How well do first-principles methods describe K5Nb(CN)8 (I-4)?

### Volume
| source | value | notes |
|---|---|---|
| r²SCAN | 17.47 Å³/atom | calculated |
| experiment | 17.67 Å³/atom | diffraction |